Simulation summary

- AlGa2In2Sb5 (space group Imm2, #44): r2SCAN CBM effective mass 0.03 m_e
- ordered Ga0.5Al0.5P (space group R-3m, #166), (0001)-plane biaxial strain: +3%, cell clamped out of plane: GFN1-xTB (tight binding) strain energy 13.68 meV atom⁻¹, direction-averaged in-plane stress σip (positive for tension) 2.839 GPa
- CdNi4Yb (space group F-43m, #216), (111) biaxial strain, ε = -3%: AM05 average DOS within approximately ±0.2 eV of the Fermi level 2.042 states/eV per atom
- NbPt2Cu (space group P4/mmm): PBEsol volume 14.7 Å³/atom
- AlCuPt (space group P-3m1, #164): HSE12 volume 13.7 Å³/atom
- PdPtLa2P2 (space group P-6m2, #187): BLYP volume 22.8 Å³/atom
- MgSn5 (space group P-62m), +0.75% uniaxial strain along [0001]: r2SCAN volume 26.0 Å³/atom
- Cs2SrMnBr6 (space group Fm-3m): LDA largest local magnetic moment (spin contribution) 4.349 μB
- hexagonal Na3Sb (space group P63/mmc), at 8 GPa: CHGNet 0.3.0 (machine-learned potential) volume 23.2 Å³/atom [measured: Na3Sb (P63/mmc) at ambient pressure: volume = 29.48 Å³/atom (diffraction)]
- Nb2Ta2CN (space group P3m1, #156), (0001) biaxial strain, ε = +2%: MS-PBEl volume 14.0 Å³/atom
- GaB4As3PSb (space group P1, #1): SG4 volume 15.4 Å³/atom
- ZrHf3Ge4Sb4 (space group I4mm, #107), under an applied pressure of 1 GPa: HISS volume 20.3 Å³/atom
- MgSc2HfN4 (space group P2/m): HSE06 theoretical band-gap energy 0.74 eV
- CaZrTeO6 (space group P312): optPBE-vdW CBM effective mass 0.56 m_e
- Ag3As11 (space group Cm, #8), (001) biaxial strain, ε = +2%: PBEsol volume 24.7 Å³/atom
- VTi3C2Si2 (space group Pm, #6): HSEsol+SOC average DOS within approximately ±0.2 eV of the Fermi level 0.361 states/eV per atom